DFT results

Within PBEsol, Al6AuBa2Cu (R-3m) is found to have a heat of formation of -0.2 eV atom⁻¹.
Cu4IrTa (F-43m) was studied in LDA, where its density of states within about 0.2 eV of the Fermi energy equals 0.241 states/eV per atom.
GaGeTi4 (P-6m2) was studied in HSE06, where its Voigt–Reuss–Hill shear modulus equals 80.51 GPa, its Young's modulus (Voigt–Reuss–Hill average) equals 203.0 GPa, its elastic constant C11 equals 256.3 GPa, its elastic constant C12 equals 123.6 GPa, its elastic constant C13 equals 63.39 GPa and its elastic constant C33 equals 264.6 GPa.
Within HSE06, trigonal BaSi2 (P-3m1) (-2.4% uniaxial strain along [11-20], other dimensions held) is found to have a computed VBM–CBM gap of 0.0 eV. As measured, unstrained BaSi2 (Pnma) has a band gap of 1.24 eV (diffuse reflectance).